Calculated properties

Task: estimate the r2SCAN result for ZrAuZn$_2$ [Cmcm, No. 63].
Answer: V/N 16.9 Å³ per atom

Task: estimate the r2SCAN result for a Dy$_2$Ta$_3$Ge$_4$(101) slab [Pnma, No. 62].
Answer: surface energy σ 1.68 J m⁻²

Task: estimate the r2SCAN result for TaNb$_2$AlB$_8$ [P6/mmm, No. 191].
Answer: heat of formation -0.56 eV/atom

Q: What does r2SCAN give for Ag$_3$BiO$_3$ [I4$_1$, No. 80]?
A: The theoretical bandgap is 1.87 eV.

Task: estimate the r2SCAN result for LaGaOS$_2$ [Pbcm, No. 57].
Answer: theoretical smallest direct band-gap energy E$_g$,dir 2.36 eV
When LaGaOS2 (Pbcm) is measured, the band gap is 3.0 eV (diffuse reflectance).

Task: estimate the the RPA on two polymorphs (on r2SCAN's orbitals) result for NiAs-type AlP [P6$_3$/mmc, No. 194].
Answer: random-phase approximation (RPA) energy referenced to the alternative crystal structure 313 meV per atom

Task: estimate the r2SCAN+U result for a Mg$_2$MnF$_6$(11-22) slab [P-31m, No. 162].
Answer: surface energy σ 0.72 J m⁻²

Q: What does r2SCAN give for Co$_{25}$Ni$_4$ [I-43m, No. 217]?
A: The magnetization M is 1.66 μB per atom.